{"formula": "sodium copper zirconium sulfide NaCuZrS3", "sg": "Cmcm", "experiment": "band gap = 1.4 eV (powder, diffuse reflectance)", "xc": "DD-RSH-CAM with spin-orbit coupling", "calculated band gap [eV]": 1.74}
{"formula": "yttrium platinum germanide YPt2Ge", "sg": "Pnma", "xc": "r²SCAN", "rise of the highest Raman-active line for 1% of linear compression [cm⁻¹]": 13.16}
{"formula": "AlGeTe3", "sg": "P-31m", "xc": "r2SCAN+rVV10", "volume [Å³ per atom]": 29.9}
{"formula": "Mg2ZrSn", "sg": "P4/mmm", "xc": "r²SCAN", "energy of formation [eV per atom]": -0.31}
{"formula": "strontium zinc oxide SrZnO2", "sg": "Pnma", "xc": "r²SCAN", "electronic permittivity": 3.88, "lowest optical vibration at Γ [cm⁻¹]": 42, "highest vibration at Γ, with the longitudinal shift [cm⁻¹]": 655}
{"formula": "Cu2Ga2SeS3", "sg": "C2", "xc": "strained cells' stresses (r2SCAN)", "longitudinal modulus, as AMSET was given it [GPa]": 131}
{"formula": "Mn-Fe-Ga compound MnFe2Ga3", "sg": "Cmmm", "xc": "r²SCAN", "net moment [μB per atom]": 0.00}
{"formula": "MoP2O7", "sg": "C2", "xc": "r2SCAN+U", "net moment [μB per atom]": 0.00}